First-principles data

Calculations on LiBaAl3N4 [Cm] with an estimate of Ce³⁺'s light (PBEsol ΔSCF and a learned potential's force constants, scaled to measurement) yield an estimated Ce³⁺ 5d→4f emission energy of 2.21 eV.